Simulation summary

VWO5 [#107] | SevenNet-0 (machine-learned potential) | volume 17.6 Å³ per atom
Ag3Sb [#221], 15 GPa | PW91 | volume 17.6 Å³ per atom; vs lab value: Ag3Sb (Pmm2) at ambient pressure: volume 18.69 Å³/atom (diffraction)
Fe4CoPd2Ni [R3m] | EAM (force field) | bulk modulus 170 GPa
In4Se3S, 2D slab | SCAN (remark: doubtful) | hole mass (harmonic mean over directions) 3.285 m_e
Pt3NiSi4 [#146] | MACE-MPA-0 (machine-learned potential) | volume 14.0 Å³ per atom
AlBNAs [#187] | PBE+D3(BJ) (remark: without LO-TO splitting) | highest zone-center phonon 953 cm⁻¹
Ba2ZrTiO6 [#225] | PBEsol (remark: doubtful) | hole mass (harmonic mean over directions) 1.190 m_e
TiSi2C3 [#119], -1% biaxial strain parallel to (001) | LDA | volume 10.9 Å³ per atom
NbMoN2 [P-6m2], at 10 GPa | PBE (remark: without LO-TO splitting) | highest zone-center phonon 592 cm⁻¹
HfSi2O6 [#21], 8 GPa | SevenNet-0 (machine-learned potential) | volume 16.1 Å³ per atom
Y2CrMnO6 [#187] | r²SCAN | density of states within about 0.2 eV of the Fermi level 0.132 states/eV per atom | spin polarisation near the Fermi level 100 % | largest spin moment on one atom 3.718 μB
Ir2Co3Al5 [#187] | PET-OMat-S (machine-learned potential) | volume 14.1 Å³ per atom